First-principles data

HSE06 hybrid DFT gives trigonal CrF6Sr (space group #149) a volume of 15.8 Å³/atom. Experimentally, CrF6Sr (R-3m) has a volume of 12.52 Å³/atom (diffraction).
DFT (PBEsol) predicts that orthorhombic SSc2Se2 (space group #71) (+1.5% biaxial strain in the (001) plane) has a calculated band gap of 0.32 eV.